{"formula": "defect chalcopyrite Ga2CdTe4", "sg": "No. 82", "case": "uniaxial strain ∥ [001]: +0.75%", "xc": "HSE06@PBE", "calculated direct gap E_g,dir [eV]": 1.652}
{"formula": "ilmenite-type ZnGeO3", "xc": "HSE06@PBE", "calculated direct gap E_g,dir [eV]": 4.509}
{"formula": "LiPSe2", "sg": "No. 8", "xc": "DFT (PBE)", "calculated direct gap E_g,dir [eV]": 0.303}
{"formula": "Hf2SiN4", "sg": "No. 6", "xc": "B3LYP", "calculated direct gap E_g,dir [eV]": 3.930}
{"formula": "rutile HfO2", "sg": "No. 136", "measured": "HfO2 (monoclinic, P21/c): smallest direct gap = 5.61 eV (powder, 300 K, diffuse reflectance)", "xc": "DFT (LDA)", "calculated direct gap E_g,dir [eV]": 3.804}
{"formula": "HfSiO4", "sg": "No. 119", "case": "(001) in-plane biaxial strain of -0.75%", "xc": "HSE06@PBE", "calculated direct gap E_g,dir [eV]": 5.814}
{"formula": "ordered Hf0.25Zr0.75O2", "sg": "No. 65", "xc": "GLLB-SC", "calculated direct gap E_g,dir [eV]": 6.686}
{"formula": "W3MoS4Se4", "sg": "Pmm2", "case": "at 2 GPa", "xc": "HSE06@PBE", "calculated direct gap E_g,dir [eV]": 1.377}
{"formula": "ordered In0.75Al0.25As", "sg": "No. 8", "xc": "HSE06@PBE", "calculated direct gap E_g,dir [eV]": 0.855}
{"formula": "2H-SnS2", "case": "-3.6% [1-100] uniaxial strain, lateral dimensions fixed", "measured": "unstrained SnS2 (CdI2 type, P-3m1): smallest direct gap = 2.88 eV (single crystal, forbidden direct transitions, optical absorption)", "xc": "PBEsol+D3", "calculated direct gap E_g,dir [eV]": 1.850}
{"formula": "GaInO3", "sg": "No. 194", "measured": "GaInO3 (β-Ga2O3 type, C2/m): band gap = 3.3 eV (approximate)", "xc": "HSE06@PBE", "calculated direct gap E_g,dir [eV]": 3.056}
{"formula": "SnSi5", "sg": "C2/m", "case": "+3% biaxial strain in the (100) plane", "xc": "HSE06@PBE", "calculated direct gap E_g,dir [eV]": 0.948}
{"formula": "gamma-SnF2", "sg": "No. 92", "xc": "DFT (PBE)", "calculated direct gap E_g,dir [eV]": 3.851}
{"formula": "RbK5Br6", "sg": "C2/m", "case": "on the lattice of RbK5Cl6", "xc": "DFT (PBEsol)", "calculated direct gap E_g,dir [eV]": 4.725}
{"formula": "SnZrBa2O6", "sg": "No. 123", "case": "+1% [100] uniaxial strain, lateral dimensions fixed", "measured": "unstrained BaZr0.5Sn0.5O3 (alloy, Pm-3m): band gap = 4.2 eV (UV-vis diffuse reflectance at room temperature)", "xc": "HSE06@PBE", "calculated direct gap E_g,dir [eV]": 4.177}
{"formula": "ordered CoGe0.25Si0.75", "sg": "No. 146", "case": "at 7.5 GPa", "xc": "B3LYP", "remark": "doubtful: the step to a band edge, which was taken from another method's bands, may not hold here", "calculated direct gap E_g,dir [eV]": 0.596}
{"formula": "Ti2SrBaO6", "sg": "No. 38", "measured": "Ti2SrBaO6 (alloy, Pm-3m): smallest direct gap = 3.96 eV (film, optical transmittance)", "xc": "DFT (PBE)", "calculated direct gap E_g,dir [eV]": 2.285}
{"formula": "Mo2S2SeTe", "sg": "P3m1", "case": "-0.5% biaxial strain in the (0001) plane", "xc": "rVV10", "calculated direct gap E_g,dir [eV]": 1.127}
{"formula": "ordered GaTe0.25Se0.75", "sg": "No. 156", "case": "at 4 GPa", "xc": "PBE+D3(BJ)", "calculated direct gap E_g,dir [eV]": 0.606}
{"formula": "Ca4HfN4", "sg": "P-1", "case": "+2% biaxial strain in the (100) plane, other dimensions held", "xc": "DFT (PBEsol)", "calculated direct gap E_g,dir [eV]": 1.280}
{"formula": "Ga6PAs5", "sg": "No. 156", "case": "(10-10) in-plane biaxial strain of -2.4%", "xc": "PBE0@PBE", "calculated direct gap E_g,dir [eV]": 1.792}
{"formula": "MoTiNa2O6", "sg": "No. 146", "case": "(0001) in-plane biaxial strain of +1.5%", "xc": "rSCAN", "calculated direct gap E_g,dir [eV]": 2.379}
{"formula": "AlInSc2N4", "sg": "No. 123", "xc": "hybrid DFT (HSE06)", "calculated direct gap E_g,dir [eV]": 1.986}
{"formula": "Na3TaNb2O9", "sg": "Cmmm", "xc": "DFT (PBEsol)", "calculated direct gap E_g,dir [eV]": 2.049}
{"formula": "NiRb2Te2", "sg": "No. 71", "case": "uniaxial strain ∥ [010]: -1%", "xc": "r²SCAN+rVV10", "calculated direct gap E_g,dir [eV]": 1.007}
{"formula": "AlInScN3", "sg": "No. 99", "xc": "PBE0", "remark": "doubtful: the step to a band edge, which was taken from another method's bands, may not hold here", "calculated direct gap E_g,dir [eV]": 2.157}
{"formula": "Sc2GaN3", "sg": "I4/mmm", "xc": "GW (G0W0 from PBEsol)", "calculated direct gap E_g,dir [eV]": 1.556}
{"formula": "SnGeSeTe", "sg": "No. 99", "case": "uniaxial strain ∥ [100]: +3%", "xc": "PBE0", "remark": "doubtful: the step to a band edge, which was taken from another method's bands, may not hold here", "calculated direct gap E_g,dir [eV]": 0.856}
{"formula": "ZrHfSr2O6", "sg": "No. 38", "xc": "DFT (r2SCAN)", "calculated direct gap E_g,dir [eV]": 4.435}
{"formula": "otavite (CdCO3)", "sg": "No. 167", "xc": "DFT (PBEsol)", "calculated direct gap E_g,dir [eV]": 3.694}
{"formula": "SnMgS2", "case": "2D sheet", "xc": "HSE06@PBE", "calculated direct gap E_g,dir [eV]": 2.483}
{"formula": "alpha-Ga4GeO8", "sg": "No. 12", "xc": "hybrid DFT (HSE06)", "calculated direct gap E_g,dir [eV]": 4.196}